DFT results

At the GFN1-xTB (tight binding) level, ordered Ga₀.₇₅Al₀.₂₅As (space group P4̄m2) (under biaxial strain of +1% in the (001) plane) shows a volume of 24 A^3/atom.
According to DFT (PBEsol), CdRh₂Sn (space group Fm3̄m) (at 2.5 gigapascals) has a volume of 16 A^3/atom.
According to rigid-ion Morse (force field), CoNiO₂ (space group R3̄m) (under biaxial strain of +1.2% in the (112̄0) plane) has a volume of 10 A^3/atom.
At the rigid-ion Morse (force field) level, rutile O₂Ti shows a volume of 10 A^3/atom. In experiments on it, the volume is 10.40 Å³/atom (diffraction).